Task: estimate the PET-OMat-S (machine-learned potential) result for Lu_Cr in MoSi2-type Cr2Al (substituted fraction x = 1/18).
Answer: substitution energy 2.3 eV

Task: estimate the r2SCAN+SOC result for the (001) surface of TaNb2W8 in C2/m (13.7 Å film).
Answer: E_surf 3.7 J/m2

Task: estimate the rev-vdW-DF2 result for ZrSe2(1 0 0) surface in Pca21, no. 29 (d_slab = 10.0 Å).
Answer: E_vac − E_CBM 3.6 eV
Measurements on ZrSe2 (P-3m1) find an electron affinity of 5.02 eV ((001) face, photoemission threshold minus known band gap).

Q: What does MGGAC give for TbB2 in P6/mmm, no. 191?
A: The calculated band-gap energy is 0.0 eV.

Q: What does Stillinger-Weber (force field) give for ordered Cd0.2Zn0.8Se0.2Te0.8 in R3m, no. 160?
A: The single-crystal elastic constant C44 is 21.46 GPa, the ν_VRH is 0.320, the vL (polycrystal) is 3.820 km/s, the polycrystalline transverse sound velocity is 1.965 km/s and the Debye temperature from elastic wave velocities is 215.3 K.

Q: What does DFT-r2SCAN give for neutral H_i in HfSnO4 in Cmmm, no. 65 (48-atom supercell)?
A: The maximum host-atom displacement Δr_max is 0.244 Å.

Task: estimate the DFT-r2SCAN result for neutral V_Sr in Sr2MnTe2F2 in P-4m2, no. 115 (28-atom supercell).
Answer: average outward displacement of the defect's nearest neighbors 0.282 Å and maximum host-atom displacement Δr_max 0.284 Å

Q: What does DFT-HSE06 give for La substituting for Ba in BaCO3 in Ama2 (1 in 6)?
A: The calculated largest eigenvalue gap in the neighborhood of the Fermi level is 5.483 eV and the calculated electronic gap between occupied and empty levels is 0.000 eV.

Task: estimate the TPSS result for Rb2PtH6 in Fm-3m (remark: doubtful: it includes the strain energy of another functional's geometry).
Answer: heat of formation -0.3 eV per atom

Task: estimate the rVV10 result for Ta2WVS8 in P-6m2.
Answer: spin polarization near the Fermi level -12.87 % and highest spin moment of any atom 0.864 μ_B

Task: estimate the DFT-r2SCAN result for Al3BN2P2 in P3m1.
Answer: a 3.299 Å and length of lattice vector c 11.14 Å

Task: estimate the SCAN+rVV10 result for neutral V_Pt (site 2 of 2) in SnPt3Se8 in P-3m1, no. 164 (vs. pure elements, 36 atoms/cell) (remark: doubtful: it includes the strain energy of another functional's geometry).
Answer: defect formation energy 3.6 eV

Q: What does DFT-r2SCAN give for neutral Nb_Pt (next to 4 Nb and 8 Pt) in NbPt5Cu2 in C2/m, no. 12 (32-atom supercell)?
A: The electronic density of states near the Fermi level (within about 0.4 eV) is 0.565 states/eV per atom.

Q: What does DFT-r2SCAN give for Zr3Ti2Ag(1 1 0) surface in P4/mmm, no. 123 (d_slab = 8.7 Å)?
A: The E_surf is 1.7 J/m2.

Task: estimate the rVV10 result for a 2D sheet of ordered In0.5Ga0.5S0.5Te0.5 in R3m, no. 160 (3 layers thick) (remark: doubtful).
Answer: E_vac − E_CBM 5.8 eV

Task: estimate the DFT-r2SCAN result for Cd8O2Se5S in P1.
Answer: CBM effective mass 0.09 m_0

Q: What does rSCAN give for ordered GeS0.5Te0.5(0 1 0) surface in P21/m, no. 11 (d_slab = 10.0 Å)?
A: The calculated direct band gap is 1.014 eV.

Task: estimate the r2SCAN+SOC result for Zr6RuSi2 in P-62m, no. 189.
Answer: atomic volume 20 Å³/atom

Q: What does DFT-HSE06 give for neutral Sb_Bi in PtBiSb in P213, no. 198 (vs. pure elements, 24 atoms/cell) (remark: doubtful: it includes the strain energy of another functional's geometry)?
A: The defect formation energy is -0.3 eV.

Q: What does PBEsol+SOC give for a (10-10) surface slab of ordered Ba0.5Sr0.5 (thickness ≈ 11 Å)?
A: The electronic density of states near the Fermi level (within about 0.2 eV) is 1.755 states/eV per atom.

Task: estimate the DFT-PBEsol result for Hf4ZrRh in P4/mmm, no. 123.
Answer: electronic density of states near the Fermi level (within about 0.2 eV) 1.033 states/eV per atom, arithmetic mean of the Voigt and Reuss shear moduli 50.87 GPa, modulus of elasticity (Hill average) 134.5 GPa, single-crystal elastic constant C11 205.1 GPa, single-crystal elastic constant C12 84.05 GPa and single-crystal elastic constant C13 105.0 GPa

Q: What does N12-SX give for RbO4Br(1 0 0) surface in Pnma, no. 62 (d_slab = 14.1 Å)?
A: The E_vac − E_CBM is 2.6 eV.

Q: What does MACE-MPA-0 (machine-learned potential) give for ScZrIn(1 0 0) surface in I4mm, no. 107 (d_slab = 6.6 Å)?
A: The E_surf is 1.3 J/m2.

Task: estimate the TM result for a (0001) surface slab of HfPd3 (approximately 12 Å thick, with Pt on the outermost Pd sites).
Answer: calculated band-gap energy 0.0 eV